Calculated properties

Experimentally, ZnI2 (I41/acd) has a band gap of 4.75 eV. zinc iodide (ZnI2) (P4_2/nmc) was studied in LDA (VWN), where its computed minimum direct band gap equals 2.116 eV.
scandium indium nitride (ScInN2) (Pmmn) was studied in GGA-PBE, where its computed minimum direct band gap equals 1.674 eV.
CdZn4SSe4 (100) (Imm2) (6.1 Å film) was studied in HSE06@PBE, where its computed minimum direct band gap equals 2.749 eV.
Within PBE+D3(BJ), an ultrathin sheet of indium gallium telluride (InGaTe2) (P6_3mc) (1 layer) is found to have a computed minimum direct band gap of 1.348 eV.
In experiments on BN (hexagonal (h-BN), P63/mmc), the smallest direct gap is 6.45 eV (film, doped, 300 K, photocurrent excitation spectroscopy). Within DFT-LDA, a sheet of BN (Fmm2) (4 layers) is found to have a computed minimum direct band gap of 3.910 eV.
Within GGA-PBEsol, Al2GaPAs2 (100) (Imm2) (9.9 Å film) is found to have a computed minimum direct band gap of 1.215 eV.
When PbO (P4/nmm) is measured, the smallest direct gap is 2.84 eV (300 K, optical absorption). α-PbO (P4/nmm) was studied in PBE0@PBE, where its computed minimum direct band gap equals 3.912 eV.
Cd3SeTe2 (100) (I-4m2) (9.0 Å film) was studied in HSE, where its computed minimum direct band gap equals 2.140 eV.
Within DFT-LDA, a film, in (110) orientation, of cadmium selenide (CdSe) (about 9 Å thick, with S for the outermost Se) is found to have a computed minimum direct band gap of 1.159 eV.
Within DFT-LDA, a (111) slab of lithium oxide (Li2O) (Fm-3m) (13.2 Å film) is found to have a computed minimum direct band gap of 3.409 eV.
bulk Janus 3R-MoSSe was studied in LDA (VWN), where its computed minimum direct band gap equals 1.669 eV.
Al5P4As (I-4) was studied in revTPSS, where its computed minimum direct band gap equals 1.972 eV.
Ga3As2P (100) (I-4m2) (8.0 Å film) was studied in PBE0@PBE, where its computed minimum direct band gap equals 2.816 eV.
Within GGA-PBE, scheelite-type AgReO4 is found to have a computed minimum direct band gap of 2.303 eV.
Within HSE06@PBE, a (11-20) slab of aluminum gallium arsenide (AlGa2As3) (P3m1) (8.0 Å film) is found to have a computed minimum direct band gap of 2.120 eV.
As measured, Si3N4 (c (cubic), Fd-3m) has a band gap of 4.8 eV. beta-Si3N4 was studied in GGA-PBE, where its computed minimum direct band gap equals 4.517 eV.
When MgO (rock-salt, Fm-3m) is measured, the band gap is 8.0 eV (approximate value). wurtzite MgO (P6_3mc) was studied in DFT-LDA, where its computed minimum direct band gap equals 3.133 eV.
An ultrathin sheet of HfSSe (P3m1) (3 layers) was studied in DFT-LDA, where its computed minimum direct band gap equals 1.348 eV.
Experiment gives bulk GeO2 (hexagonal, quartz type, P3121) a band gap of 6.6 eV. Within PBE0@PBE, α-quartz GeO2 (0001) (9.5 Å film) is found to have a computed minimum direct band gap of 5.370 eV.
In the lab, bulk ZrO2 (monoclinic, P21/c) shows a smallest direct gap of 5.3 eV (electron energy loss spectroscopy). A (010) slab of zirconium oxide (ZrO2) (Pnma) (5.1 Å film) was studied in GGA-PBEsol, where its computed minimum direct band gap equals 3.596 eV.
Within HSEsol, Al5PAs3Sb (Imm2) is found to have a computed minimum direct band gap of 1.743 eV.
Within DFT-LDA, a sheet of Sb2Se2Te (R-3m) (2 layers) is found to have a computed minimum direct band gap of 0.404 eV.
Within HSE06@PBE, a film, in (100) orientation, of lithium beryllium arsenide (LiBeAs) (about 9 Å thick (on the ordered crystal's own axes)) is found to have a computed minimum direct band gap of 2.030 eV.
Within vdW-DF2, an ultrathin sheet of indium gallium selenide (InGaSe2) (Cm) (2 layers) is found to have a computed minimum direct band gap of 1.194 eV.
GeSiCSn (11-20) (P3m1) (7.4 Å film) was studied in PBE+D3(BJ), where its computed minimum direct band gap equals 0.308 eV.
Experiment gives bulk Sn (α, Fd-3m) a band gap of 0.0 eV (300 K). The (0001) surface of hexagonal diamond Sn (P63/mmc) (3.9 Å film, hydrogen-capped) was studied in GGA-PBE, where its computed minimum direct band gap equals 0.496 eV.
Measurements on bulk Si (Ia-3) find a band gap of 0.03 eV (far-infrared transmission). Si-III (001) (6.7 Å film, hydrogen-capped) was studied in HSE03, where its computed minimum direct band gap equals 1.690 eV.
Measurements on bulk SnS2 (CdI2 type, P-3m1) find a smallest direct gap of 2.88 eV (single crystal, forbidden direct transitions, optical absorption). An ultrathin sheet of 4H-SnS2 (4 layers) was studied in PBE+D3(BJ), where its computed minimum direct band gap equals 1.532 eV.
Au4N3F3 (100) (C2) (13.4 Å film) was studied in r²SCAN (remark: doubtful: the gap is so narrow that the bands may be crossed or inverted), where its computed minimum direct band gap equals 0.155 eV.
Experimentally, bulk SiC (cubic, F-43m) has a smallest direct gap of 6.0 eV (300 K). beta-SiC (110) (10.8 Å film, hydrogen-capped) was studied in HSE06@PBE, where its computed minimum direct band gap equals 2.860 eV.
LaSO (110) (Cmce) (13.4 Å film) was studied in HSE06+D3(BJ), where its computed minimum direct band gap equals 2.769 eV.
A sheet of CdH2O2 (P-3m1) (3 layers) was studied in HSE06@PBE, where its computed minimum direct band gap equals 3.560 eV.